Simulation summary

* sphalerite ZnTe: GGA-PBEsol (remark: doubtful) static k value 11; vs experiment: static permittivity 10.4 (cubic, 300 K)
* InGa3As4 (space group P-4m2), on the lattice of InGa3P4: GGA-PBEsol (remark: doubtful) static k value 15
* rutile-type ZrO2 (space group P42/mnm): GGA-PBE static k value 41; vs experiment: ZrO2 (phase not stated): static permittivity 25 (gate dielectric)
* ScAlN2 (space group R-3m): GGA-PBE static k value 34
* 1T-SnSSe: PBE+D3(BJ) (remark: doubtful) static k value 18
* Al2ScN3 (space group P3m1), +4.5% uniaxial strain along [1-100], other dimensions held: GGA-PBEsol static k value 12
* 4H-SiC (space group P63mc), +3% biaxial strain in the (0001) plane: GGA-PBE static k value 11; vs experiment: SiC (4H, P63mc): static permittivity 10 (298 K, undoped)
* Ge3TiO8 (space group C2/m), on the lattice of Ge3SiO8: GGA-PBEsol static k value 20
* double perovskite Ba2MgWO6 (space group Fm-3m): GGA-PBE static k value 24; vs experiment: static permittivity 20 (perovskite, ceramic, microwave frequency)
* YInN2 (space group Cmmm): GGA-PBEsol (remark: doubtful) static k value 44
* GeSnO4 (space group Cmmm): GGA-PBE (remark: doubtful) static k value 15
* La2O2Se (space group P-3m1): GGA-PBEsol static k value 16
* wurtzite ZnS (space group P63mc), -1.5% biaxial strain in the (0001) plane: GGA-PBE static k value 9; vs experiment: unstrained ZnS (F-43m): static permittivity 8.9 (300 K, oscillator fit to infrared reflectivity)
* CdSc2O4 (space group Fd-3m): GGA-PBEsol static k value 16
* CdSe (space group F-43m), on the lattice of CdS: GGA-PBEsol (remark: doubtful) static k value 10; vs experiment: unstrained CdSe (hexagonal, P63mc): static permittivity 10.2
* SnSiO4 (space group P-421m): GGA-PBE static k value 17